First-principles data

CrNi2Al3 in P4/mmm, +1% biaxial strain in the (001) plane; BEEF-vdW (remark: not the ground state); electronic DOS in a window of about ±0.4 eV centered on the Fermi energy 0.584 states/eV per atom; maximum local spin moment 2.136 μ_B
TaHf7N4 in P3m1, -0.8% biaxial strain in the (0001) plane; r2SCAN+rVV10+SOC; electronic DOS in a window of about ±0.4 eV centered on the Fermi energy 0.523 states/eV per atom
VAu4 in C2/m; LDA; electronic DOS in a window of about ±0.4 eV centered on the Fermi energy 0.795 states/eV per atom; maximum local spin moment 2.082 μ_B [lab value: VAu4 (I4/m): ordered moment = 1 μB (for V, pulsed-field magnetization)]
As4 Cu2 Sr3 Zn2 in P-3m1, +2.4% biaxial strain in the (0001) plane, other dimensions held; r2SCAN; electronic DOS in a window of about ±0.4 eV centered on the Fermi energy 0.031 states/eV per atom; strain energy per atom 12.69 meV atom⁻¹; average of the two in-plane principal stresses (tension taken as positive) 3.641 GPa
Ir4 Li3 Mg1 Zn4 in Cm; r2SCAN; electronic DOS in a window of about ±0.4 eV centered on the Fermi energy 0.578 states/eV per atom
S8 Sn2 Ti1 V1 in P2/m; r2SCAN+D3(BJ); electronic DOS in a window of about ±0.4 eV centered on the Fermi energy 0.272 states/eV per atom; spin polarisation of the electronic states near the Fermi level 58.81 %; maximum local spin moment 1.130 μ_B
In1 Nb2 Sn3 in Fdd2; HSE06; electronic DOS in a window of about ±0.4 eV centered on the Fermi energy 0.365 states/eV per atom
Ru1 Si1 Zr1 in Pnma, -2.4% uniaxial strain along [001]; BEEF-vdW; electronic DOS in a window of about ±0.4 eV centered on the Fermi energy 0.501 states/eV per atom
Mn3 Sn2 in Pnma, -2.25% biaxial strain in the (001) plane, other dimensions held; HSE12; electronic DOS in a window of about ±0.4 eV centered on the Fermi energy 0.289 states/eV per atom; spin polarisation of the electronic states near the Fermi level -4.15 %; maximum local spin moment 4.396 μ_B [lab value: unstrained Mn3 Sn2 (Pnma): ordered moment = 2.3 μB (powder, for Mn, neutron diffraction at low temperature)]
O9 Sc2 Sr3 Ti1 in P-3m1; PBEsol; electronic DOS in a window of about ±0.4 eV centered on the Fermi energy 0.671 states/eV per atom
Ag7 Rh1 in Fm-3m; HSE06; electronic DOS in a window of about ±0.4 eV centered on the Fermi energy 0.302 states/eV per atom; G_H 31.79 GPa; Young's modulus (Voigt–Reuss–Hill average) 86.59 GPa; elastic tensor component C11 159.0 GPa; elastic tensor component C12 61.12 GPa; elastic tensor component C13 93.19 GPa
Nb3 Se8 Zr1 in R-3m, +2.4% biaxial strain in the (0001) plane, other dimensions held; r2SCAN+rVV10; electronic DOS in a window of about ±0.4 eV centered on the Fermi energy 0.566 states/eV per atom; strain energy per atom 12.46 meV atom⁻¹; average of the two in-plane principal stresses (tension taken as positive) 3.450 GPa
Ge3 V1 W4 in I4/mcm, +1.5% biaxial strain in the (001) plane, other dimensions held; r2SCAN (remark: doubtful: the average over energy may be far from the value at the Fermi level itself, and can even change the other way); electronic DOS in a window of about ±0.4 eV centered on the Fermi energy 0.506 states/eV per atom
Nb1 V2 W9 in Immm, +1.8% shear strain between [010] and [001]; r2SCAN; electronic DOS in a window of about ±0.4 eV centered on the Fermi energy 0.427 states/eV per atom; strain energy per atom 1.832 meV atom⁻¹; shear stress 2.054 GPa
MgScCuZn in P42/mmc; r2SCAN; electronic DOS in a window of about ±0.4 eV centered on the Fermi energy 0.624 states/eV per atom
S1 Te1 W1 in F-43m; mBEEF; electronic DOS in a window of about ±0.4 eV centered on the Fermi energy 0.638 states/eV per atom
Cs3 Ni1 O2 in P4_2/mnm; r2SCAN; electronic DOS in a window of about ±0.4 eV centered on the Fermi energy 0.464 states/eV per atom; spin polarisation of the electronic states near the Fermi level -99.93 %; maximum local spin moment 0.800 μ_B
S1 Se7 Ti2 V2 in P3m1, on the lattice of Ti2Mo2SSe7; rev-vdW-DF2; electronic DOS in a window of about ±0.4 eV centered on the Fermi energy 0.471 states/eV per atom; spin polarisation of the electronic states near the Fermi level -13.76 %; maximum local spin moment 0.915 μ_B
Se6 Sn1 Ta3 Te2 in P3m1, at 4.5 GPa; rev-vdW-DF2; electronic DOS in a window of about ±0.4 eV centered on the Fermi energy 0.511 states/eV per atom
Ir3Ge7-type Mo3Sb7, +1% uniaxial strain along [001]; PBEsol; electronic DOS in a window of about ±0.4 eV centered on the Fermi energy 0.835 states/eV per atom; strain energy per atom 0.832 meV atom⁻¹; uniaxial tensile stress (negative in compression) 1.240 GPa
Ag1 Cu1 Hg1 Se4 Sn1 in Aem2; PBEsol; electronic DOS in a window of about ±0.4 eV centered on the Fermi energy 0.293 states/eV per atom; total-energy difference E − E(ordered I-4) 48.02 meV atom⁻¹
Fe9 Mn3 Ni1 Pd2 in Cm, on the lattice of Mn3Fe9Co2Ni; PBEsol (remark: doubtful); electronic DOS in a window of about ±0.4 eV centered on the Fermi energy 1.381 states/eV per atom; spin polarisation of the electronic states near the Fermi level 3.33 %; maximum local spin moment 0.986 μ_B
As2 B3 Ga3 N4 in Amm2; vdW-DF-cx; electronic DOS in a window of about ±0.4 eV centered on the Fermi energy 0.164 states/eV per atom
Co3Pd2 in R-3m, no spin; r2SCAN; electronic DOS in a window of about ±0.4 eV centered on the Fermi energy 2.153 states/eV per atom; total energy with respect to the ferromagnetically initialised solution 724.9 meV per Co atom
C4 Mo1 Nb1 Si2 in P3m1, P3m1 order with 20% unlike pairs; HSE06; electronic DOS in a window of about ±0.4 eV centered on the Fermi energy 0.308 states/eV per atom
C2 Cr1 N2 Nb3 in P3m1, spins alternating (10-10) planes; PBEsol; electronic DOS in a window of about ±0.4 eV centered on the Fermi energy 0.522 states/eV per atom; maximum local spin moment 0.789 μ_B; energy referenced to the state obtained from a ferromagnetic (FM) initial guess -36.14 meV per Cr atom
C3 N3 Nb2 W4 in P3m1; TM; electronic DOS in a window of about ±0.4 eV centered on the Fermi energy 0.273 states/eV per atom
Hf3ZrSb2As2 in P3m1; PBEsol; electronic DOS in a window of about ±0.4 eV centered on the Fermi energy 0.269 states/eV per atom
Al7 As6 In1 N2 in Pmm2; LDA; electronic DOS in a window of about ±0.4 eV centered on the Fermi energy 0.152 states/eV per atom
Co3 Ir1 Ni1 in Imm2, +2% biaxial strain in the (010) plane; r2SCAN; electronic DOS in a window of about ±0.4 eV centered on the Fermi energy 0.992 states/eV per atom; maximum local spin moment 2.012 μ_B; strain energy per atom 4.686 meV atom⁻¹; average of the two in-plane principal stresses (tension taken as positive) 3.463 GPa
Al1 As1 In5 P7 in R3m; SG4; electronic DOS in a window of about ±0.4 eV centered on the Fermi energy 0.152 states/eV per atom
Cu2 Sn1 Te3 in Cm, Cm order; r2SCAN; electronic DOS in a window of about ±0.4 eV centered on the Fermi energy 0.352 states/eV per atom; total-energy difference E − E(ordered Imm2) 45.47 meV atom⁻¹